Computed values

WC run on Mg2Zn3Cd3O8 in No. 6 finished: volume = 13.5 A^3/atom
GGA-PBEsol run on TaNb2AsP2 in No. 8 finished: volume = 16.0 A^3/atom
GGA-PBEsol run on PdNi3 in No. 47 finished: volume = 11.5 A^3/atom
CHGNet 0.3.0 (machine-learned potential) run on atokite (Pd3Sn) finished: volume = 16.5 A^3/atom; vs measured: volume = 15.71 Å³/atom (diffraction)